Calculated properties

orthorhombic BaO6PbZr2 (space group Amm2) / PBEsol (remark: doubtful) / orientationally averaged effective hole mass (harmonic average) 1.626 m₀
delta3-MoN, uniaxial strain ε = -3% along [0001] / PET-OMat-S (machine-learned potential) / V/N 10.0 Å³ per atom; vs observed: unstrained MoN (P63mc): volume = 10.01 Å³/atom (diffraction)
hexagonal Si3Ta2Zr3 (space group P63/mcm) / MACE-MPA-0 (machine-learned potential) / bulk elastic modulus 167 GPa
orthorhombic HfS4Sn (space group Imma) / LAK (remark: doubtful: it includes the strain energy of another functional's geometry) / heat of formation -1.12 eV atom⁻¹
MgZnO2 (space group C2/m), +2% uniaxial strain along [001] / MACE-MPA-0 (machine-learned potential) / energy difference ΔE with respect to the unstrained lattice 2.698 meV/atom / uniaxial stress σ (positive in tension) 4.293 GPa
orthorhombic Ca2In (space group Pnma), +2% (001) biaxial strain / PW91 / density of electronic states g(E) within roughly 0.4 eV on either side of the Fermi level 0.793 states/eV per atom
layered perovskite MoO4Sr2, sheared by +2.25% between the [001] and [100] axes / PBEsol / density of electronic states g(E) within roughly 0.2 eV on either side of the Fermi level 0.355 states/eV per atom / energy difference ΔE with respect to the unstrained lattice 1.328 meV/atom / shear stress component 1.366 GPa
cubic SiV3 / PBE / density of electronic states g(E) within roughly 0.2 eV on either side of the Fermi level 1.519 states/eV per atom
SnSi3O8 (space group C2) / SevenNet-0 (machine-learned potential) / heat of formation -2.46 eV atom⁻¹
tetragonal O4SZn (space group I-4) / TPSS / V/N 16.1 Å³ per atom; vs observed: O4SZn (Pnma): volume = 11.48 Å³/atom (diffraction)
Bi2TeI (space group R-3m), -2.4% biaxial strain in the (0001) plane / PBE+D3(BJ) / V/N 35.9 Å³ per atom
TiGe (space group F-43m), on the lattice of SnGe / PBE / polycrystalline shear modulus in the Voigt-Reuss-Hill approximation 6.28 GPa / E_Hill 17.49 GPa / single-crystal elastic constant C11 33.66 GPa / single-crystal elastic constant C12 23.86 GPa / single-crystal elastic constant C44 7.41 GPa
In2SbF, sheet / vdW-DF-C09 / electron effective mass 0.05 m₀
orthorhombic B2CoFe (space group Pmc21), -2.4% (001) biaxial strain / PBEsol / density of electronic states g(E) within roughly 0.2 eV on either side of the Fermi level 0.552 states/eV per atom / spin polarization near the Fermi level -57.67 % / largest atomic spin magnetic moment 1.063 Bohr magnetons / average of the two in-plane principal stresses (tension taken as positive) -12.16 GPa
HfZrGeSiO8 (space group I-4), -1.6% biaxial strain in the (001) plane / HSE06@PBE / theoretical minimum vertical band gap 6.519 eV
beta-Nb2N (space group P-31m), -2.4% biaxial strain in the (0001) plane / PET-OMat-S (machine-learned potential) / energy difference ΔE with respect to the unstrained lattice 14.98 meV/atom / average of the two in-plane principal stresses (tension taken as positive) -7.456 GPa